InBr (Cmcm) by r2SCAN meta-GGA (remark: of the electrons alone, at long wavelengths) => refractive index (RI) 2.62, n_max − n_min 0.276
MgGa2S4 (C2/c, No. 15), on the r2SCAN+rVV10 structure by r2SCAN meta-GGA (remark: of the electrons alone, at long wavelengths) => refractive index (RI) 2.29, n_max − n_min 0.0658
α-LiIO3, on the r2SCAN structure by r2SCAN with independent particles and G0W0's gap, at long wavelengths => refractive index (RI) 1.85, n_max − n_min 0.186 [lab value: refractive index = 1.883 (hexagonal, at 633 nm), size of the birefringence = 0.1406 (α, single crystal, at 1060 nm)]
TmFeO3 (Pnma, No. 62) by PBE+D3 (remark: of the electrons alone, at long wavelengths) => refractive index (RI) 3.60, n_max − n_min 0.273
alpha-Li3BO3 by revPBE (remark: of the electrons alone, at long wavelengths) => refractive index (RI) 1.61, n_max − n_min 0.0820
α-SnS, on the r2SCAN+rVV10 structure by DFT (PBEsol) (remark: on the structure from r²SCAN+rVV10, of the electrons alone, at long wavelengths) => refractive index (RI) 3.83, n_max − n_min 0.262 [lab value: SnS (Pnma): refractive index = 3.6 (single crystal, doped, infrared reflectivity)]
CsCl-type TlCl by PBE+D3 (remark: D3 may have made this false; of the electrons alone, at long wavelengths) => refractive index (RI) 2.23, n_max − n_min 0.000 [lab value: refractive index = 2.247 (cubic, at 589 nm)]
magnesite (MgCO3) by r2SCAN+D3 (remark: of the electrons alone, at long wavelengths) => refractive index (RI) 1.63, n_max − n_min 0.177 [lab value: refractive index = 1.65 (magnesite, orientation-averaged, visible, relative to air), size of the birefringence = 0.2 (magnesite, at 589 nm)]